AsNbO4 [P-1] was studied in r²SCAN (remark: without LO-TO splitting), where its highest Γ-point phonon frequency equals 928 1/cm.

Within GGA-PBEsol, Pt3AlAgO8 [R3m] (under biaxial strain of -2% in the (0001) plane) is found to have a strain perpendicular to the (0001) plane of 2.263 %.

Within DFT-LDA, B4PN3 [P-43m] is found to have a calculated band gap of 1.69 eV.

AlNi2Sb [P4mm] was studied in GGA-PBE (remark: without LO-TO splitting), where its highest Γ-point phonon frequency equals 311 1/cm.

Within GGA-PBE, BiLi2PF12 [P-1] (in the Li2BiAsF12 lattice) (remark: doubtful) is found to have an average electron effective mass of 2.09 m_0.

Within PBE+D3(BJ), Bi2Te3 [R-3m] (under biaxial strain of +1% in the (0001) plane) is found to have a calculated band gap of 0.18 eV. Experimentally, unstrained Bi2Te3 (tellurobismuthite, R-3m) has a band gap of 0.15 eV.

Ga2Sc2YN5 [Imm2] was studied in r²SCAN, where its calculated band gap equals 1.26 eV.

SbNbS4 [P-6m2] was studied in r2SCAN+rVV10, where its DOS within ~0.2 eV of E_F equals 0.637 states/eV per atom.

Within GGA-PBEsol, GeSb2Te4 [I-4m2] is found to have a ρ of 6.385 g/cm^3, a mean distance to the closest neighbouring atom of 2.968 Å, an a-axis length of 6.017 Å, a unit-cell parameter c of 11.88 Å and an average Ge-site bond length (6 nearest neighbors) of 2.977 Å. In the lab, GeSb2Te4 (stable, layered, R-3m) shows a density of 6.467 g/cm³ (calculated from lattice parameters).

InBN2 [Aem2] was studied in r2SCAN+rVV10, where its atomic volume equals 11.2 Å3/atom.

InAlBi2 [P-4m2] (+1.6% biaxial strain in the (001) plane) was studied in revPBE, where its atomic volume equals 37.9 Å3/atom.

Sn3PtS8 [R-3m] (+0.8% biaxial strain in the (0001) plane) was studied in HSE06@PBE, where its calculated direct gap E_g,dir equals 1.812 eV.

ZnSr2N2 [I4/mmm] (under biaxial strain of +1% in the (100) plane) was studied in GGA-PBEsol, where its min. optical phonon freq. at Γ (imag. as negative) equals 108.6 1/cm.

NbRuSr2O6 [C2/m] (uniaxial [010] strain of -1%) was studied in GGA-PBE, where its net spin moment equals 0.10 μB/atom.

fluorite-type BaCl2 was studied in GW (G0W0 from PBE), where its calculated direct gap E_g,dir equals 7.875 eV.

Pt [Fm-3m] was studied in GGA-PBEsol, where its atomic volume equals 15.0 Å3/atom. When Pt (Fm-3m) is measured, the volume is 15.09 Å³/atom (diffraction).

Within r²SCAN, Zr3HfO8 [P-4m2] (uniaxial [110] strain of +2.4%) is found to have an E_strain of 8.439 meV/atom and a tension-positive uniaxial stress of 10.33 GPa.

GaAlLa2S6 [P4/mmm] was studied in GGA-PBEsol, where its formation energy equals -1.31 eV/atom.

W2Se3Te [C2/m] was studied in rVV10, where its ρ equals 8.888 g/cm^3, its mean distance to the closest neighbouring atom equals 2.605 Å, its a-axis length equals 27.72 Å, its unit-cell parameter b equals 3.412 Å, its unit-cell parameter c equals 5.899 Å and its conventional unit-cell parameter β equals 101.3 deg.

Within PET-OMat-S (machine-learned potential), Si3P4 [P31c] is found to have a formation energy of -0.02 eV/atom.

Within GGA-PBEsol, Mn2SrAs2 [P-3m1] (remark: not the ground state; doubtful) is found to have a spin polarization near E_F of 1.61 %.

A sheet of Fe2SeTe was studied in HSEsol (remark: doubtful: this k-mesh is coarse for a metal), where its WF equals 5.31 eV.

TiZrBa2Te6 [P-3m1] was studied in PET-OMAD-S (machine-learned potential), where its second-order elastic constant C11 equals 57.22 GPa, its second-order elastic constant C12 equals 34.97 GPa, its second-order elastic constant C13 equals 18.07 GPa, its second-order elastic constant C33 equals 69.64 GPa and its second-order elastic constant C44 equals -1.61 GPa.

HgCdSTe [R3m] was studied in GGA-PBE (remark: doubtful: it includes the strain energy of another functional's geometry), where its formation energy equals -0.30 eV/atom.